| Crystal | Space group | System | Theory | Remark | Result | experiment |
|---|---|---|---|---|---|---|
| Hf₂NiCu | #38 | +1% isotropic strain within the (001) plane | DFT-PBEsol | doubtful | perpendicular strain ε⊥ along the (001) normal -0.986 % | - |
| brucite (MgH₂O₂) | - | applied [0001]–[11̄00] shear of +2.25% | PBE+D3(BJ) | without LO-TO splitting | maximum zone-center phonon frequency (no LO-TO splitting) 3749 cm-1 | unstrained MgH2O2 (brucite, P-3m1): highest zone-centre phonon = 3697 cm⁻¹ (powder, FTIR) |
| W2MoSi6 | C222 | -0.75% biaxial strain in the (001) plane | MACE-MPA-0 (machine-learned potential) | without LO-TO splitting | maximum zone-center phonon frequency (no LO-TO splitting) 429 cm-1 | - |
| MgCu₂ZnO₄ | #6 | - | MACE-MPA-0 (machine-learned potential) | - | bulk modulus K 123 GPa | - |
| GeSb₂Se₂Te₂ | - | ultrathin sheet, in-plane εxx = εyy = -1.5% | DFT-PBEsol | - | average nearest-neighbor distance 2.832 Å; vertical height h between the lowest and highest atoms 10.77 Å; minimum distance from Te to its nearest neighbors 2.942 Å; longest Te bond length in the first coordination shell 3.120 Å | - |
| 3R-tungsten disulphide | - | applied [11̄00]–[0001] shear of +3.6% | DFT (LDA) | - | E_strain 1.605 meV per atom; shear stress τ 0.874 GPa | - |
| ZrCo₆Ge₆ | #191 | +2% isotropic strain within the (0001) plane | DFT-PBEsol | - | mean density of states in a window of roughly ±0.4 eV centred on EF 0.803 states/eV per atom | - |
| ScInAlN₃ | #44 | +2.4% strain applied along the [001] axis | AM05 | - | reciprocal of the direction-averaged inverse hole effective mass 0.491 mₑ | - |
| TaVCN | P3m1 | - | DFT-PBEsol | - | formation energy from the elements -0.75 eV atom⁻¹ | - |
| Ru₃IrO₈ | #12 | - | BLYP | - | average volume per atom 11.1 Å³/atom | - |
| LuAl₃O₆ | #146 | - | DFT-PBE | doubtful: it includes the strain energy of another functional's geometry | formation energy from the elements -3.04 eV atom⁻¹ | - |
| Ni₂Cu₃ | #12 | +0.75% isotropic strain within the (100) plane | DFT-PBEsol | - | E_strain 1.038 meV per atom; mean biaxial stress (tension positive) 2.266 GPa | - |
| RuCo₂NiSi₈ | #12 | +1% isotropic strain within the (100) plane | PET-OMat-S (machine-learned potential) | - | average volume per atom 13.7 Å³/atom | - |
| TaNb₃O₈ | #65 | -0.5% strain applied along the [001] axis | DFT-PBE | - | mean density of states in a window of roughly ±0.4 eV centred on EF 0.442 states/eV per atom | - |
| hexagonal lutetium(III) oxide | - | - | DFT-PBE | - | bulk modulus K 156 GPa | Lu2O3 (Ia-3): bulk modulus = 139 GPa (293 K) |
| NiW | #123 | - | DFT-PBEsol | - | unit-cell parameter a 2.650 Å; c-axis lattice parameter 3.690 Å; theoretical density 15.55 g cm⁻³; average nearest-neighbor distance 2.629 Å; minimum distance from Ni to its nearest neighbors 2.629 Å; longest Ni bond length in the first coordination shell 2.650 Å | - |
| MnZnSeTe | #156 | - | revTPSS | not the ground state | net magnetic moment μ 1.21 Bohr magnetons per atom | - |
| Li₃FeN₂ (lithium nitridoferrate(III)) | #72 | at p = 8 GPa | RPBE | - | mean density of states in a window of roughly ±0.4 eV centred on EF 0.349 states/eV per atom; spin polarisation in the vicinity of the Fermi level -40.38 %; maximum local spin moment 0.772 μB | - |
| HfTe₅ (hafnium pentatelluride) | - | ultrathin sheet | DFT-r2SCAN | - | vacuum work function 4.41 eV | - |
| V3Zn | Pmm2 | - | vdW-DF-cx | - | formation energy from the elements 0.06 eV atom⁻¹ | - |
| L10 AuCu | - | -1% isotropic strain within the (001) plane | r2SCAN+D4 | - | mean density of states in a window of roughly ±0.2 eV centred on EF 0.298 states/eV per atom; average Fermi velocity 11.68 10⁵ m/s | - |
| HfMo5N6 | C2/m | - | rVV10 | - | mean density of states in a window of roughly ±0.4 eV centred on EF 0.374 states/eV per atom | - |
| W₂Mo₂S₇Se | #6 | - | PBE+D3(BJ) | - | average volume per atom 17.7 Å³/atom | - |
| CoPt₂Ni | #65 | -1% isotropic strain within the (010) plane | EAM (force field) | - | E_strain 1.276 meV per atom; mean biaxial stress (tension positive) -1.615 GPa | - |
| HfTiMo2Si8 | Pm | +0.8% biaxial strain in the (100) plane | DFT-r2SCAN | - | mean density of states in a window of roughly ±0.4 eV centred on EF 0.374 states/eV per atom; E_strain 1.447 meV per atom; mean biaxial stress (tension positive) 1.969 GPa | - |
| Ba₂SrTi₃O₉ | #8 | -0.5% isotropic strain within the (001) plane | DFT-r2SCAN | - | unit-cell parameter a 9.729 Å; b 5.599 Å; c-axis lattice parameter 6.903 Å; theoretical density 5.740 g cm⁻³; average nearest-neighbor distance 2.074 Å; minimum distance from Sr to its nearest neighbors 2.717 Å | - |
| CrTiCN | #123 | - | PET-OMat-S (machine-learned potential) | not the ground state | bulk modulus K 207 GPa | - |
| Pb₃Si₃N₈ | #6 | - | DFT-PBE | - | average volume per atom 14.3 Å³/atom | - |
| La2PbSnO6 | R-3 | - | revPBE | - | computed band gap 2.49 eV | - |
| zinc-blende GaAs | F-43m | -4.5% uniaxial strain along [111] | MS2 | - | E_strain 20.44 meV per atom; uniaxial stress (+ tensile, − compressive) -6.245 GPa | - |
| IrCu | #166 | - | r2SCAN+D3(BJ) | - | formation energy from the elements 0.10 eV atom⁻¹ | - |
| MnFeNi | #8 | - | MEAM (force field) | - | bulk modulus K 164 GPa | - |